First-principles data

## YV2O6 (space group C2)
PBE+U results
V/N: 12 Å³ per atom

## PrCoP2 (space group Cmce, no. 64)
DFT (PBE) results
formation enthalpy: -1.0 eV per atom

## hcp iridium, under biaxial strain of +1% in the (0001) plane
GFN1-xTB (tight binding) results
V/N: 16 Å³ per atom
observed: unstrained Ir (Fm-3m): volume = 14.15 Å³/atom (diffraction)

## WReSe2Te2 (space group P-6m2, no. 187)
rev-vdW-DF2 results
V/N: 23 Å³ per atom